We ran DFT (LDA) on ZrTi3O8 in P2/m, no. 10 and found that its cell length a is 4.610 Å, its unit cell dimension b is 3.010 Å, its lattice constant c is 9.244 Å, its ρ is 4.697 g/cm3, its avg. NN distance rNN is 1.952 Å and its β angle of the conventional unit cell is 90.14 °.

When trigonal Se (-1.6% equibiaxial strain in (0001)) is calculated with PET-MAD-S 1.6+D3(BJ) (machine-learned potential) (remark: doubtful: it relaxed to a cell whose proportions differ from the given one's by over 8%), the strain energy per atom is 0.680 meV atom⁻¹ and the mean in-plane stress σ∥ (positive = tensile) is -0.278 GPa.

When In2GaAlP4 in Cm, no. 8 (-3% equibiaxial strain in (001), other strain components zero) is calculated with DFT-r2SCAN, the avg. NN distance rNN is 2.364 Å, the minimum first-shell distance around Ga is 2.321 Å and the longest Ga bond length in the first coordination shell is 2.341 Å.

When Ba3Al2HfO8 in Cm, no. 8 is calculated with DFT-PBE (remark: doubtful: it includes the strain energy of another functional's geometry), the ΔEf is -2.83 eV/atom.

Experiment gives CdSe (P63mc) a volume of 28.05 Å³/atom (diffraction). When wurtzite CdSe in P63mc, no. 186 is calculated with DFT-r2SCAN, the mean atomic volume is 28.8 A^3/atom.

We ran optB88-vdW on Hf3ZrNb2N6 in P3m1, no. 156 (+1.2% equibiaxial strain in (0001)) and found that its electronic density of states near the Fermi level (within about 0.4 eV) is 0.383 states/eV per atom.

In the lab, HfS2 (P-3m1) shows a band gap of 1.96 eV (n-type). When 1T-HfS2 is calculated with rev-vdW-DF2, the calculated band gap is 0.91 eV.

When a nanosheet of MoW3Se8 (fixed MoW3S8 cell) is calculated with DFT-PBEsol, the avg. NN distance rNN is 2.500 Å, the distance between the outermost atomic planes is 3.441 Å and the average of the 3 shortest interatomic distances from the Se site is 2.502 Å.

When CPb3 in P-4m2, no. 115 is calculated with DFT-PBE, the mean atomic volume is 29.0 A^3/atom.

We ran DFT (LDA) on InBN2 in P-6m2, no. 187 and found that its lowest q = 0 optical phonon frequency ν_opt (minus sign if imaginary) is -290.2 cm^-1.

We ran DFT-HSE06 on TiMnO4 in Pmn21, no. 31 (remark: not the ground state) and found that its calculated band gap is 2.93 eV.

When Ga3PAsSb in P3m1, no. 156 (+1.5% equibiaxial strain in (0001)) is calculated with DFT (LDA), the electronic density of states near the Fermi level (within about 0.2 eV) is 0.032 states/eV per atom, the strain energy per atom is 4.954 meV atom⁻¹ and the mean in-plane stress σ∥ (positive = tensile) is 2.204 GPa.

We ran DFT-r2SCAN on ZrSi2O6 in C222, no. 21 (at p = 6 GPa) and found that its longest O bond length in the first coordination shell is 1.602 Å and its dilatation ΔV/V is -5.767 %.

We ran LDA (VWN) on delta2-MoN (+0.5% equibiaxial strain in (0001)) and found that its electronic density of states near the Fermi level (within about 0.2 eV) is 0.486 states/eV per atom and its ⟨vF⟩ is 6.832 10⁵ m/s.

We ran PBE+D3(BJ) on MoReS4 in R3m (at 3 GPa) and found that its electronic density of states near the Fermi level (within about 0.2 eV) is 0.583 states/eV per atom.

Measurements on GaAlO3 (alloy, R-3c) find a band gap of 6.45 eV (film, XPS energy-loss onset). We ran TASK on GaAlO3 in R3m, no. 160 (+1.6% equibiaxial strain in (11-20)) and found that its calculated min. direct gap is 4.621 eV.

When V3Pd2O9 in Cc, no. 9 is calculated with PBE+U, the cell length a is 7.511 Å, the unit cell dimension b is 17.00 Å, the lattice constant c is 6.846 Å and the β angle of the conventional unit cell is 120.3 °.

When CuAl2Se4 in Fd-3m, no. 227 is calculated with WC, the mean atomic volume is 20.7 A^3/atom.

When Al2NP in R3m, no. 160 (-1% strain applied along the [1-100] axis) is calculated with DFT-PBEsol, the mean atomic volume is 14.9 A^3/atom.

When Hf2ZrTiO8 in Pm, no. 6 (+1.5% equibiaxial strain in (001)) is calculated with DFT-PBEsol, the cell length a is 5.791 Å, the unit cell dimension b is 3.447 Å, the lattice constant c is 7.190 Å, the ρ is 7.703 g/cm3, the avg. NN distance rNN is 2.014 Å and the minimum first-shell distance around Hf is 2.037 Å.

We ran DFT-PBEsol on Sr4MoFe3O12 in P4/mmm, no. 123 (-3% strain applied along the [100] axis) and found that its net spin moment is 0.49 μB per atom.

When ScNbO4 in P-4m2, no. 115 (at p = 12 GPa) is calculated with mBJ, the harmonic average of the effective mass of holes over crystal directions is 1.242 m0.

We ran DFT-PBEsol on GaAl7 in Cmmm, no. 65 (-3% strain applied along the [010] axis) (remark: doubtful: the k-mesh, or the interpolation on it, may be too coarse) and found that its cell length a is 8.195 Å, its lattice constant c is 2.860 Å, its avg. NN distance rNN is 2.748 Å, its minimum first-shell distance around Al is 2.743 Å, its longest Al bond length in the first coordination shell is 2.876 Å and its mean lateral strain ε_lat is 0.841 %.

When Li3SbTe3S in R3m, no. 160 is calculated with DFT-PBE, the ΔEf is -0.54 eV/atom.